When TaNiB4 in Cmmm, #65 is calculated with PET-OMat-S (machine-learned potential), the volume is 8.5 Å³/atom. When PbCO2Cl in C2/m, #12 is calculated with SevenNet-0 (machine-learned potential), the volume is 17.3 Å³/atom. We ran SG4 on Re7Os in P-6m2, #187 and found that its volume is 14.5 Å³/atom. We ran SCAN on PtPd2 in P-3m1 (+2% biaxial strain in the (0001) plane) and found that its volume is 15.0 Å³/atom. We ran optB88-vdW on Y3Cu2PdIn3 in P-62m, #189 and found that its volume is 21.5 Å³/atom. We ran r²SCAN on MgMoN2 in P63mc and found that its volume is 10.8 Å³/atom. In experiments on MgMoN2 (P63/mmc), the volume is 9.68 Å³/atom (298 K, diffraction). When Ag2ZnBr4 in I-4, #82 is calculated with DFT-LDA, the volume is 26.1 Å³/atom. When Y3Au3Ag3Al2Ga in Imm2, #44 is calculated with HSE, the volume is 19.7 Å³/atom.